Calculated properties

Be3HgS3Se (space group P3m1)
functional: DFT-PBEsol
ρ_calc: 4.838 g/cm^3
nearest-neighbor distance averaged over all atoms: 2.166 Å
lattice parameter a: 3.606 Å
c lattice constant: 12.28 Å
average distance from the Be site to its 4 nearest neighbors: 2.177 Å

TiRuSr2O6 (space group P4/mmm)
functional: DFT (LDA)
remark: doubtful
magnetization M: 0.02 Bohr magnetons per atom

In3Ag5Sb4 (space group Pmm2), +1.8% shear deformation between [001] and [010]
functional: vdW-DF
calculated E_g: 0.00 eV

TlIn3SbBi3 (space group Amm2), biaxially strained by +1.5% in the (001) plane
functional: DFT-r2SCAN
cell volume per atom: 31.2 Å³ per atom

SnSiC2 (space group P3m1), P3m1 order with 12% unlike pairs
functional: DFT-PBE
calculated E_g: 0.77 eV

Al3Ba3SiGe2 (space group R32), biaxially strained by +1.5% in the (0001) plane
functional: SCAN
N(E) within ~0.2 eV of E_F: 0.505 states/eV per atom

ZnHgSSe (space group Pmm2), +3% biaxial strain in the (001) plane, other dimensions held
functional: SCAN
calculated E_g: 0.30 eV

Zr2TiGeO8 (space group Cm), at 10 GPa
functional: DFT-PBEsol
cell volume per atom: 12.3 Å³ per atom

D03 W3Ta
functional: PET-OMat-S (machine-learned potential)
cell volume per atom: 16.6 Å³ per atom

thallium indium disulfide-II, +4.5% shear deformation between [0001] and [11-20]
functional: DFT-PBEsol
lowest Γ-point phonon frequency excluding acoustic modes (imaginary reported as negative): 34.35 1/cm

alpha-Zr (space group P63/mmc)
functional: DFT (LDA)
remark: without LO-TO splitting
highest-frequency Γ mode without LO–TO splitting: 169 1/cm

NbZrN2 (space group P4/mmm), biaxially strained by +2.4% in the (001) plane
functional: MACE-MPA-0 (machine-learned potential)
cell volume per atom: 12.0 Å³ per atom

RhPt2 (space group P-3m1), +1.5% biaxial strain in the (0001) plane
functional: DFT-PBE
N(E) within ~0.2 eV of E_F: 1.907 states/eV per atom
Fermi-surface average of v_F: 3.518 10⁵ m/s
E_strained − E_unstrained: 7.284 meV/atom
average of the two in-plane principal stresses (tension taken as positive): 5.403 GPa

O'3-sodium nickel oxide, biaxially strained by -2.4% in the (001) plane
functional: DFT (LDA)
magnetization M: 0.25 Bohr magnetons per atom

TiCo (space group Pm-3m)
functional: AM05
remark: not the ground state
N(E) within ~0.2 eV of E_F: 1.295 states/eV per atom
spin polarization near the Fermi level: -2.50 %
highest spin magnetic moment among all atomic sites: 0.358 μ_B

Hg3S2Se (space group P3m1)
functional: MACE-MPA-0+D3(BJ) (machine-learned potential)
cell volume per atom: 27.3 Å³ per atom

Zn2PCl (space group P-4m2), on the lattice of Ni2PCl
functional: BLYP
lowest Γ-point phonon frequency excluding acoustic modes (imaginary reported as negative): -70.51 1/cm

SnGeP2 (space group R3m)
functional: MACE-MPA-0+D3(BJ) (machine-learned potential)
formation energy from the elements: 0.11 eV per atom

InAgAsCl (space group I2_12_12_1), biaxially strained by -0.5% in the (001) plane
functional: DFT-PBEsol
lattice parameter a: 6.097 Å
unit cell dimension b: 6.520 Å
c lattice constant: 10.90 Å
ρ_calc: 5.103 g/cm^3
nearest-neighbor distance averaged over all atoms: 2.561 Å
shortest Cl–X distance (X in the first shell): 2.682 Å

RuVNi2Si8 (space group P4/mmm)
functional: PET-OMat-S (machine-learned potential)
elastic tensor component C44: 93.15 GPa
Hill-averaged Poisson ratio: 0.307
longitudinal acoustic velocity (polycrystalline average): 6.934 km/s
polycrystalline shear wave velocity: 3.659 km/s
Debye temperature Θ_D from the average sound velocity: 503.4 K

Ge2SeTe, sheet, -1% uniaxial strain in its plane, at right angles to a shortest lattice vector
functional: r²SCAN+rVV10
calculated E_g: 0.70 eV

Zn2CaSi2 (space group Imm2)
functional: DFT-PBE
formation energy from the elements: -0.22 eV per atom

Pb2TiO6 (space group C222)
functional: DFT-r2SCAN
formation energy from the elements: -1.40 eV per atom

Ga3AlP4 (space group P-43m), biaxially strained by -1.5% in the (001) plane
functional: PET-OMAD-S (machine-learned potential)
E_strained − E_unstrained: 3.467 meV/atom
average of the two in-plane principal stresses (tension taken as positive): -1.867 GPa

3C-SiC (space group F-43m), +2.25% biaxial strain in the (110) plane
functional: PET-OMAD-S (machine-learned potential)
E_strained − E_unstrained: 16.66 meV/atom
average of the two in-plane principal stresses (tension taken as positive): 11.11 GPa

V2S3Te (space group P3m1), using the Mo2S3Te cell parameters
functional: HSEsol
highest spin magnetic moment among all atomic sites: 1.125 μ_B

Ag7InO4 (space group C2/m)
functional: DFT-PBE
cell volume per atom: 19.3 Å³ per atom

GaAl3N4 (space group P3m1)
functional: HSE06@PBE
calculated lowest direct band-gap energy E_dir: 4.457 eV
experimental value: Al0.75Ga0.25N (alloy, wurtzite, P63mc): band gap = 5.25 eV (film, 300 K, deep-UV photoluminescence)

3R-tungsten disulfide, biaxially strained by -1% in the (10-10) plane
functional: PBE+D3(BJ)
calculated lowest direct band-gap energy E_dir: 1.952 eV
experimental value: unstrained WS2 (3R, R3m): smallest direct gap = 2.06 eV (77 K, A exciton transition energy, exciton binding not added)

W2Se3S, sheet, +2% biaxial strain in its plane
functional: GFN1-xTB (tight binding)
remark: doubtful
orientationally averaged effective hole mass (harmonic average): 0.759 mₑ

HfVP2 (space group Imm2)
functional: DFT-PBE
cell volume per atom: 15.9 Å³ per atom

Cu3Ba2YO7 (space group Pmmm), +3% strain along the [100] axis, no transverse cell relaxation
functional: optB88-vdW
remark: doubtful
N(E) within ~0.4 eV of E_F: 0.329 states/eV per atom